Computed values

In experiments on Bi2Fe4O9 (Pbam), the volume is 13.34 Å³/atom (diffraction). At the r2SCAN+U level, mullite-type Bi2Fe4O9 shows an atomic volume of 13.7 Å³/atom.
According to r2SCAN meta-GGA, CuMn5S8 (F-43m) has an atomic volume of 18.0 Å³/atom.
Experimentally, NiP3 (Im-3) has a volume of 14.92 Å³/atom (diffraction). At the r2SCAN meta-GGA level, NiP3 (Im-3) shows an atomic volume of 14.8 Å³/atom.
According to r2SCAN+rVV10, AgMg2AlSe4 (I-42m) has an atomic volume of 25.2 Å³/atom.
Experiment gives Sr2Sn(OH)8 (P21/c) a volume of 9.86 Å³/atom (diffraction). According to r2SCAN+rVV10, Sr2Sn(OH)8 (P21/c) has an atomic volume of 9.6 Å³/atom.
According to HSE06 hybrid DFT, Na2CoGaO4 (Pc) has an atomic volume of 13.4 Å³/atom.
When NaCuHfSe3 (Pnma) is measured, the volume is 22.00 Å³/atom (diffraction). At the r2SCAN meta-GGA level, NaCuHfSe3 (Pnma) shows an atomic volume of 21.8 Å³/atom.
At the HSE06 hybrid DFT level, La2Te2S (Pnma) shows an atomic volume of 30.8 Å³/atom.
At the r2SCAN+rVV10 level, IrGe4 (P3121) shows an atomic volume of 17.3 Å³/atom.
According to r2SCAN meta-GGA, HfCoSn (P-62m) has an atomic volume of 17.2 Å³/atom.
According to r2SCAN meta-GGA, HfZrC (Imma) has an atomic volume of 16.9 Å³/atom.
According to r2SCAN meta-GGA, LaRhAl (Pnma) has an atomic volume of 21.0 Å³/atom.